Simulation summary

Task: estimate the DFT (r2SCAN) result for tetragonal Na4TeO5 (space group I4, #79).
Answer: average volume per atom 12.6 A^3/atom
When Na4TeO5 (P-1) is measured, the volume is 11.88 Å³/atom (diffraction).

Q: What does PET-OMAD-S (machine-learned potential) give for orthorhombic CdPbAs2 (space group Amm2, #38) (remark: without LO-TO splitting)?
A: The highest-frequency Γ mode without LO–TO splitting is 221 cm-1.

Task: estimate the DFT-PBEsol result for tetragonal Cu2NiSn (space group P4/mmm, #123) (uniaxial strain ε = -3% along [110]).
Answer: theoretical Eg 0.00 eV

Q: What does optPBE-vdW give for orthorhombic Hf5Pd (space group Cmmm, #65)?
A: The near-Fermi-level density of states (DOS, window half-width ≈ 0.2 eV) is 1.256 states/eV per atom.

Task: estimate the optB88-vdW result for tetragonal TiCo4Ge3 (space group I4/mmm, #139).
Answer: magnetic moment per atom 0.35 μB per atom

Task: estimate the DFT (LDA) result for trigonal Mo2Ru3 (space group P3m1, #156) (uniaxial strain ε = +1.5% along [0001]).
Answer: theoretical Eg 0.00 eV

Q: What does WC give for cubic nickel germanate (space group Fd-3m, #227) (at p = 5 GPa)?
A: The highest spin moment of any atom is 1.572 μB.
As measured, Ni2GeO4 (spinel, Fd-3m) at ambient pressure has an ordered moment of 2.2 μB (for Ni, neutron diffraction).

Q: What does DFT-PBEsol give for orthorhombic Ti5C4N (space group Immm, #71) (biaxially strained by +2.25% in the (010) plane, cell otherwise fixed)?
A: The near-Fermi-level density of states (DOS, window half-width ≈ 0.2 eV) is 0.212 states/eV per atom, the ΔE vs. the undeformed cell is 19.72 meV per atom and the average in-plane normal stress (+ tensile, − compressive) is 13.71 GPa.

Q: What does HSE06+D3 give for cubic helium (space group Fm-3m, #225) (at p = 4 GPa)?
A: The Poisson's ratio (Voigt–Reuss–Hill average) is 0.331.

Q: What does DFT (r2SCAN) give for cubic K2MnI6 (space group Fm-3m, #225)?
A: The formation enthalpy is -1.14 eV per atom.

Q: What does PET-OMat-S (machine-learned potential) give for trigonal Ti3Ru4Ni2Al3 (space group P3m1, #156)?
A: The average volume per atom is 13.6 A^3/atom.

Task: estimate the PET-MAD-S 1.6 (machine-learned potential) result for monoclinic CuNbO3 (space group C2/m, #12) (uniaxial strain ε = +0.5% along [001]).
Answer: ΔE vs. the undeformed cell 0.083 meV per atom and uniaxial stress σ (positive in tension) 0.373 GPa

Task: estimate the hybrid DFT (HSE06) result for tetragonal Ti2TaSn (space group P42/mmc, #131) (biaxially strained by +2% in the (001) plane).
Answer: near-Fermi-level density of states (DOS, window half-width ≈ 0.2 eV) 1.154 states/eV per atom, ΔE vs. the undeformed cell 7.009 meV per atom and average in-plane normal stress (+ tensile, − compressive) 3.658 GPa

Q: What does DFT (r2SCAN) give for Ni8Sb2P (space group C2/m) (on the lattice of Ni8As2P)?
A: The near-Fermi-level density of states (DOS, window half-width ≈ 0.4 eV) is 0.526 states/eV per atom.

Q: What does GW (G0W0 from r2SCAN) give for orthorhombic PbSnCdSe3 (space group Imm2, #44)?
A: The theoretical minimum direct energy gap is 1.143 eV.

Task: estimate the r2SCAN+D3(BJ) result for monoclinic TeSe2 (space group C2, #5).
Answer: theoretical minimum direct energy gap 0.902 eV

Task: estimate the PET-OMat-S (machine-learned potential) result for monoclinic Mg3Al2P4 (space group C2/c, #15).
Answer: arithmetic mean of the Voigt and Reuss shear moduli 25.95 GPa, Hill-averaged Young's modulus 66.28 GPa, Poisson's ratio (Voigt–Reuss–Hill average) 0.277, polycrystalline longitudinal sound velocity 6.075 km/s, polycrystalline shear wave velocity 3.374 km/s and Debye temperature derived from elastic moduli 410.2 K

Task: estimate the hybrid DFT (HSE06) result for tetragonal Pb2SeTe (space group P4/mmm, #123).
Answer: average volume per atom 32.1 A^3/atom

Q: What does DFT (r2SCAN) give for orthorhombic MgNi2O5 (space group Cmcm, #63) (spin-unpolarized)?
A: The average volume per atom is 12.5 A^3/atom.

Q: What does mBEEF give for rhombohedral Pb2MgSn2Se5 (space group R-3m, #166)?
A: The theoretical minimum direct energy gap is 0.441 eV.

Q: What does SCAN give for PtPdSi2 (space group P21/m) (-2% biaxial strain in the (100) plane)?
A: The near-Fermi-level density of states (DOS, window half-width ≈ 0.2 eV) is 0.240 states/eV per atom.

Task: estimate the PET-OMat-S (machine-learned potential) result for tetragonal Mn3CoIn4 (space group P4/mmm, #123).
Answer: average volume per atom 16.9 A^3/atom

Task: estimate the DFT-PBEsol result for tetragonal Rb2TeO2F4 (space group I4/m, #87).
Answer: average volume per atom 18.4 A^3/atom

Q: What does N12 give for Sn2SiGeO8 (space group Pmma)?
A: The harmonic mean of the directional hole effective masses is 1.564 m0.